DFT results

PBEsol gives rhombohedral BaTiO3 (-1.5% biaxial strain in the (0001) plane) (remark: without LO-TO splitting) a highest-frequency Γ mode without LO–TO splitting of 528 cm^-1. Experiment gives unstrained BaTiO3 (R3m) a highest zone-centre phonon of 522 cm⁻¹ (single crystal, Raman scattering).
PBEsol gives LiLaCdAs2 (Pmmm) (on the lattice of LiLaCdP2) a DOS within ~0.2 eV of EF of 0.255 states/eV per atom.
MACE-MPA-0 (machine-learned potential) gives CrMoN2 (P-3m1) a B0 of 411 GPa.
r2SCAN predicts that α-PbF2 (Pnma) has a harmonic average of the effective mass of holes over crystal directions of 1.766 m_0.